Crystal	Symmetry	System	observed	Method	Remark	Result
Al₃CuLiNiY₃	P6̄2c, #190	-	-	PBEsol+DMFT	-	largest lasting magnetic moment of any d shell in the paramagnetic regime 0.046 μB; largest instantaneous d-shell magnetic moment 0.990 μB; ratio of the quasiparticle effective mass to the band mass 1.028
FeCoNi₄ intermetallic	Pmm2, #25	(110) face, 8.0 Å thick film	-	r2SCAN+rVV10	doubtful: it includes the strain energy of another functional's geometry	surface energy γ 2.53 J m⁻²
Co₅Ge₂NiSi₄	Pmm2, #25	Au incorporated on the Ni sublattice (Au_Ni), on 1 of 4 sublattice sites	-	DFT (r2SCAN)	-	DOS within ~0.4 eV of EF 0.390 states/eV per atom; degree of spin polarisation around EF -14.30 %; total spin moment ms of the cell 11.15 μB; largest on-site spin moment 0.777 μB
Ca₂Zn₃Al intermetallic	P6₃/mmc, #194	-	-	DFT (PBEsol)	-	formation enthalpy -0.31 eV per atom
Pt₃Al intermetallic	Pm3̄m, #221	(311) face, 5.8 Å thick film	-	DFT (r2SCAN)	doubtful: the cells may differ in a second way, such as a distortion that only some of them made, so their differences needn't come from the stated change	work function 5.14 eV
Ag₃Ga₂ intermetallic	-	(0001)-oriented slab, ~11 Å thick	-	DFT (PBEsol)	-	work function 4.05 eV
TiWSi (titanium tungsten silicide)	Pnma, #62	neutral Si-on-W antisite defect (Si_W), 24-atom supercell	-	r2SCAN+SOC	-	DOS within ~0.4 eV of EF 0.438 states/eV per atom
LaPdGaAl₂ intermetallic	Imm2, #44	-	-	r2SCAN+SOC	-	DOS within ~0.2 eV of EF 0.438 states/eV per atom
MoN (molybdenum nitride)	P6₃/mmc, #194	-	-	hybrid DFT (HSE06)	doubtful: the average over energy may be far from the value at the Fermi level itself, and can even change the other way	DOS within ~0.4 eV of EF 0.293 states/eV per atom
ordered Ba₀.₅Ca₀.₅ZnGa	P3̄m1, #164	Al incorporated on the Ga sublattice (Al_Ga), on 1 of 8 sublattice sites	-	vdW-DF-cx	-	DOS within ~0.4 eV of EF 0.534 states/eV per atom
(110)-oriented ordered MgZr₀.₅Ti₀.₅ surface	P4mm, #99	8.4 Å thick film	-	SCAN+rVV10	doubtful: it includes the strain energy of another functional's geometry	surface energy γ 1.46 J m⁻²
MgP₄ (magnesium phosphide)	P2₁/c, #14	-	-	hybrid DFT (HSE06)	-	photon energy at which the absorption coefficient reaches 10 μm⁻¹ 2.992 eV; reflectance at 589 nm 27.64 %; index of refraction at 589 nm 3.215; optical extinction coefficient at a wavelength of 589 nm 0.071; index of refraction at 193 nm 2.580; optical extinction coefficient at a wavelength of 193 nm 2.406
Hf₂NiAl₃ intermetallic	R3̄m, #166	neutral Hf vacancy (V_Hf), 24-atom supercell, referenced to the pure elements	-	hybrid DFT (HSE06)	doubtful: it includes the strain energy of another functional's geometry	formation energy 2.53 eV
(110)-oriented HC₂N₃ surface	Cmc2₁, #36	3.9 Å thick film	-	hybrid DFT (HSE06)	-	surface energy γ 0.34 J m⁻²
CrPd₁₄Te (chromium palladium telluride)	P4/mmm, #123	neutral Pd vacancy (V_Pd) (site 1 of 5), 32-atom supercell	-	DFT (PBEsol)	-	DOS within ~0.4 eV of EF 1.230 states/eV per atom; degree of spin polarisation around EF 17.24 %; largest on-site spin moment 2.951 μB
PtPd2Ni9	P4/mmm	-	-	r2SCAN+rVV10	-	DOS within ~0.4 eV of EF 1.161 states/eV per atom; degree of spin polarisation around EF -74.93 %; largest on-site spin moment 0.882 μB
ordered Rb₀.₅K₀.₅SbS₂	C2, #5	-	-	hybrid DFT (HSE06)	-	calculated largest energy gap near the Fermi level 2.270 eV; calculated HOMO-LUMO gap 2.270 eV
Ge3Bi2S6	Cm	Cl substituting for S (site 3 of 6), 1 in 18	-	GAM	-	DOS within ~0.4 eV of EF 0.212 states/eV per atom
CaIrSn intermetallic	P6̄2m, #189	-	-	MACE-MPA-0 (machine-learned potential)	-	lowest optical phonon frequency at Γ (imaginary shown as negative) 51.88 1/cm
RbMgBi intermetallic	P4/nmm, #129	(100) face, 7.4 Å thick film	-	SevenNet-0 (machine-learned potential)	-	surface energy γ 0.30 J m⁻²
FeCo2Ni5	Cmmm	-	-	mTASK	-	DOS within ~0.4 eV of EF 0.865 states/eV per atom; degree of spin polarisation around EF -71.83 %; largest on-site spin moment 3.158 μB
Ba₄Br₄Ge	C2/m, #12	neutral Ge-on-Br antisite defect (Ge_Br) (5-fold site), 27-atom supercell, referenced to the pure elements	-	DFT (PBEsol)	-	formation energy 4.40 eV
Pb₇Se₄Te₃	Immm, #71	neutral H interstitial (Hᵢ), 28-atom supercell	-	hybrid DFT (HSE06)	-	calculated largest energy gap near the Fermi level 0.720 eV; calculated HOMO-LUMO gap 0.000 eV
AlCuMg₃PtY₃	P3, #143	neutral native Pt interstitial (Ptᵢ), 27-atom supercell	-	DFT (r2SCAN)	-	maximum change in position of a host atom 2.620 angstrom
Zr4ZnSb	P4/mcc	(101) surface, 6.5 Å film	-	DFT (r2SCAN)	-	avg. NN distance rNN 2.817 angstrom; slab thickness between the outermost nuclei 5.326 angstrom; shortest interatomic distance 2.694 angstrom
YPt₂Al intermetallic	P6₃/mmc, #194	(101̄0) face, 3.7 Å thick film	-	MVS	-	work function 3.35 eV
alpha-GeS	-	nanosheet, 4-layer-thick film	GeS (Pnma): band gap 1.6 eV (nanostructure, 60 layers, absorption edge)	DFT (LDA)	-	calculated E_gap 1.09 eV
Cr2Si2O7	C2/m	neutral O vacancy (site 3 of 3), 33-atom cell	-	r2SCANh	not the ground state	calculated largest energy gap near the Fermi level 2.603 eV; calculated HOMO-LUMO gap 2.603 eV; total spin moment ms of the cell 18 μB; largest on-site spin moment 2.825 μB
ordered TaWS₃.₅Te₀.₅	P3m1, #156	neutral Te-on-S antisite defect (Te_S) (site 3 of 7), 36-atom supercell	-	r2SCAN+D3(BJ)+SOC	-	DOS within ~0.4 eV of EF 0.390 states/eV per atom
TiNb₂Zn₆ intermetallic	P6/mmm, #191	neutral Ti-on-Nb antisite defect (Ti_Nb), 27-atom supercell	-	DFT (r2SCAN)	-	DOS within ~0.4 eV of EF 0.577 states/eV per atom
RbNbO3	R3m	-	-	DFT (r2SCAN)	-	me* 1.21 m_0
Pt₂CoCu₄ intermetallic	C2/m, #12	-	-	PET-OMat-S (machine-learned potential)	-	average volume per atom 13.0 Å³/atom